First-principles data

When BiCuAg [I4/mmm, tetragonal] (+2.4% uniaxial deformation along [100]) is calculated with DFT-PBEsol, the V/N is 19.6 Å³ per atom.

When post-perovskite magnesium metagermanate is calculated with DFT-HSE06, the V/N is 9.1 Å³ per atom. Experimentally, MgGeO3 (C2/c) has a volume of 10.88 Å³/atom (293 K, diffraction).